DFT (r2SCAN) predicts that Laves phase U$_2$Fe$_3$Ge has a U magnetic moment of -1.77 Bohr magnetons and a Fe magnetic moment of 2.33 Bohr magnetons. In the lab, U2Fe3Ge (P63/mmc) shows an ordered moment of 0.45 μB (hexagonal ternary Laves phase with Kagome lattice, single crystal, for U, magnetization versus field).
r²SCAN+rVV10 predicts that Cs$_2$LaPaS$_4$ (P2/m) has a Pa spin moment magnitude (with SOC) of 1.09 Bohr magnetons.
DFT (r2SCAN) predicts that EuAgP (P6$_3$/mmc) has a Eu 5d PDOS at E$_F$ (states/eV/Eu atom) of 0.17, a Eu 4f PDOS at E$_F$ (states/eV/Eu atom) of 0.13, an Ag 4d PDOS at E$_F$ (states/eV/Ag atom) of 0.015 and a P 3p PDOS at E$_F$ (states/eV/P atom) of 0.041.
r²SCAN+rVV10 gives CsPa2S5 (Immm) a net spin moment of 0.12 μB/atom.
hybrid DFT (HSE06) gives Th$_3$CmO$_8$ (R$\bar{3}$m) a computed smallest valence-to-conduction band separation at the same k-point of 0.32 eV.
DFT (r2SCAN) gives K$_3$OsBr$_2$F$_6$ (C2/m) a separation of the two highest valence bands in the VBM spin channel of 0.00 eV.
DFT (r2SCAN) predicts that LiBaBS$_3$ (P2$_1$/c) has an average partial charge on lithium by Bader partitioning of 0.89 e, an average partial charge on barium by Bader partitioning of 1.55 e, an average partial charge on boron by Bader partitioning of 1.75 e and an average partial charge on sulfur by Bader partitioning of -1.39 e.
DFT (r2SCAN) predicts that Cs$_3$RbCr$_2$O$_8$ (P$\bar{3}$m1) has a m$_e$* in the ab plane of 6.3 m_0 and a c-axis electron effective mass of 4.2 m_0.
r²SCAN shifted to the HSE06 gap predicts that MgCdO2 (R3m) has a refractive index for 589 nm light polarised normal to the c axis of 2.10 and an index of refraction along c at a wavelength of 589 nm of 2.06.
DFT (r2SCAN) gives Ba$_4$FeOs$_2$O$_{12}$ (R$\bar{3}$m) a shortest Os–O distance of 1.84 Å, a shortest Fe–O distance of 2.05 Å and a shortest Ba–O distance of 2.77 Å.
DFT (r2SCAN) gives TiNbMoCo (F$\bar{4}$3m) an electronic DOS at the Fermi energy of 0.42 per eV per atom.
DFT (r2SCAN) predicts that Sc$_{12}$MgFe$_6$ (Im$\bar{3}$) has a cell volume per atom of 20.1 Å3/atom.